DFT results

Task: estimate the HSE06@PBE result for ordered Ge2.5Si0.5N4 (Pm).
Answer: theoretical band gap Eg 4.01 eV

Q: What does DFT-PBE give for open-framework Si (Si24) (under an applied pressure of 4 GPa)?
A: The theoretical band gap Eg is 0.42 eV.
Measurements on Si (Si24, orthorhombic, Cmcm) at ambient pressure find a band gap of 1.3 eV (direct, approximate value).

Q: What does PBE+D3(BJ) give for 1T-TiSe2 (+1% equibiaxial strain in (0001))?
A: The theoretical band gap Eg is 0.00 eV.
When unstrained TiSe2 (1T, normal state (1x1x1), P-3m1) is measured, the band gap is 0.08 eV (300 K, ARPES).

Task: estimate the HSE06@PBE result for ordered In0.75Ga0.25Se (P3m1) (+0.75% strain applied along the [1-100] axis).
Answer: theoretical band gap Eg 0.90 eV

Q: What does HSE06@PBE give for Li3YBr6 (Fm-3m)?
A: The theoretical band gap Eg is 3.99 eV.

Task: estimate the GW (G0W0 from PBE) result for ordered AlP0.5As0.5 (P3m1).
Answer: theoretical band gap Eg 1.91 eV

Task: estimate the PBE0@PBE result for ordered GaTe0.5Se0.5 (P-6m2) (under an applied pressure of 1 GPa).
Answer: theoretical band gap Eg 1.37 eV
In experiments on GaTe0.5Se0.5 (alloy, monoclinic, C2/m), the band gap is 1.8 eV (nanostructure, photoluminescence).

Q: What does PBE0 give for NaCl-type BaO?
A: The theoretical band gap Eg is 4.15 eV.
Experimentally, BaO (Fm-3m) has a band gap of 3.8 eV (cubic, 300 K).

Q: What does DFT-PBEsol give for SiO2 (C2) (-3% strain applied along the [010] axis)?
A: The theoretical band gap Eg is 5.78 eV.
Experimentally, unstrained SiO2 (quartz, P3121) has a band gap of 9.0 eV (approximate).

Task: estimate the DFT-PBEsol result for AlB5N6 (Cm) (-2.4% biaxial strain in the (100) plane).
Answer: theoretical band gap Eg 4.16 eV

Task: estimate the hybrid DFT (HSE06) result for the yttrium scandium gallium nitride YSc2Ga2N5 (R-3m) (lattice parameters set to YSc2In2N5 values).
Answer: theoretical band gap Eg 2.16 eV

Q: What does hybrid DFT (HSE06) give for α-GeTe (R3m)?
A: The theoretical band gap Eg is 0.83 eV.
Experimentally, GeTe (R3m) has an optical gap of 0.5 eV.

Q: What does GW (G0W0 from LDA) give for rocksalt KF (-2% strain applied along the [001] axis)?
A: The theoretical band gap Eg is 10.24 eV.
Experiment gives unstrained KF (Fm-3m) a band gap of 10.8 eV.

Task: estimate the r2SCAN+D3(BJ) result for the tin zinc oxide SnZnO2 (P4mm).
Answer: theoretical band gap Eg 1.85 eV

Q: What does DFT-PBEsol give for the sodium vanadium oxide NaVO2 (R-3m) (-1.5% equibiaxial strain in (001)) (remark: not the ground state)?
A: The theoretical band gap Eg is 0.00 eV.

Task: estimate the DFT-PBEsol result for the Ni-Au-Sn compound Ni3Au3Sn2 (Pm) (+0.5% equibiaxial strain in (001)).
Answer: theoretical band gap Eg 0.00 eV

Task: estimate the DFT-PBEsol result for ordered In0.5Al0.5Sb (I-42d) (+1% equibiaxial strain in (001)).
Answer: theoretical band gap Eg 0.42 eV

Task: estimate the PBE0 result for the strontium barium titanium oxide SrBaTi2O6 (P4/mmm) (biaxially strained by +2% in the (001) plane, cell otherwise fixed).
Answer: theoretical band gap Eg 3.92 eV
Measurements on Ba0.5Sr0.5TiO3 (alloy, Pm-3m) find an optical gap of 3.96 eV (film).

Q: What does HSE06@PBE give for ordered AlP0.25Sb0.75 (Pmm2) (biaxially strained by +2% in the (001) plane, cell otherwise fixed)?
A: The theoretical band gap Eg is 1.23 eV.

Task: estimate the HSE06@PBE result for the indium aluminum oxide InAlO3 (I4/mcm) (lattice parameters set to LaAlO3 values).
Answer: theoretical band gap Eg 1.43 eV

Q: What does DFT-PBEsol give for K2NiF4-type MnSr2O4 (-2% strain applied along the [110] axis)?
A: The theoretical band gap Eg is 0.62 eV.

Q: What does HSE06@PBE give for GeSn2N4 (Pm)?
A: The theoretical band gap Eg is 1.65 eV.

Task: estimate the WC result for the magnesium cadmium zinc oxide Mg2CdZnO4 (P4/mmm) (-1% equibiaxial strain in (100)) (remark: doubtful: the gap is so narrow that the bands may be crossed or inverted).
Answer: theoretical band gap Eg 0.09 eV

Q: What does LDA+U+SOC give for half-Heusler CoTiSb?
A: The theoretical band gap Eg is 0.96 eV.

Task: estimate the DFT-PBEsol result for the Mo-Re compound Mo4Re (C2/m) (biaxially strained by +1% in the (001) plane, cell otherwise fixed).
Answer: theoretical band gap Eg 0.00 eV

Task: estimate the HSE06@PBE result for ordered W0.5Mo0.5Se2 (P-3m1) (lattice parameters set to WMoS4 values).
Answer: theoretical band gap Eg 0.96 eV
As measured, W0.5Mo0.5Se2 (monolayer, P63/mmc) has an optical gap of 1.63 eV (monolayer, 12 K, photoluminescence).

Task: estimate the HSE06@PBE result for CsKH6SnO6 (R3).
Answer: theoretical band gap Eg 5.44 eV

Task: estimate the hybrid DFT (HSE06) result for Hg2Cd2SeTe3 (Cm).
Answer: theoretical band gap Eg 0.25 eV

Task: estimate the HSE06@PBE result for AgP2 (P21/c) (+2% biaxial strain in the (001) plane, other dimensions held).
Answer: theoretical band gap Eg 1.15 eV

Q: What does DFT (LDA) give for the lithium oxide Li2O (Fm-3m)?
A: The theoretical band gap Eg is 4.96 eV.
Measurements on it find a band gap of 8.0 eV (single crystal).

Task: estimate the DFT-PBEsol result for hcp Ag (P63/mmc) (+1.2% biaxial strain in the (10-10) plane).
Answer: theoretical band gap Eg 0.00 eV
Measurements on unstrained Ag (phase not stated) find a band gap of 0 eV (a metal, no gap).

Task: estimate the r2SCAN+rVV10 result for RuMo3CN3 (P3m1).
Answer: theoretical band gap Eg 0.00 eV